Calculated properties

* monoclinic Cd2SeTe3Zn2 (space group Cm, No. 8): r²SCAN volume 30.1 Å³/atom
* TiReS3Se (space group P3m1): rVV10 volume 19.5 Å³/atom
* Ag2CO3 (space group P21/m), at 2.5 GPa: CAM-B3LYP volume 12.8 Å³/atom; vs measured: Ag2CO3 (P21/m) at ambient pressure: volume = 12.57 Å³/atom (diffraction)
* tetragonal magnesium boronitride (space group P4/mmm, No. 123), (001) plane strained biaxially by +1.6%: MS0 volume 10.9 Å³/atom; vs measured: unstrained Mg3BN3 (P63/mmc): volume = 12.46 Å³/atom (diffraction)
* orthorhombic Al2Cu (space group Pmmm, No. 47): HSE12s (remark: doubtful: it relaxed to a cell whose proportions differ from the given one's by over 8%) volume 14.7 Å³/atom; vs measured: Al2Cu (I4/mcm): volume = 14.96 Å³/atom (diffraction)
* BaB2SnO6 (space group R-3): GGA-PBEsol volume 12.8 Å³/atom
* Mg5S4Se (space group I4/mmm): HISS volume 18.0 Å³/atom
* tetragonal AlIn4N5 (space group I-4m2, No. 119): r²SCAN volume 14.4 Å³/atom
* cubic AgH6IrKRb (space group F-43m, No. 216): B1WC volume 13.3 Å³/atom
* orthorhombic CdHg3Rh2 (space group Cmmm, No. 65): HISS+SOC volume 17.6 Å³/atom
* tetragonal ruthenium(VIII) oxide (space group I-42m, No. 121), external pressure of 6 GPa: r²SCAN+D3(BJ) volume 12.2 Å³/atom
* cubic Ge3Ni4Sn5 (space group P-43m, No. 215): rMS-RPBEl volume 18.4 Å³/atom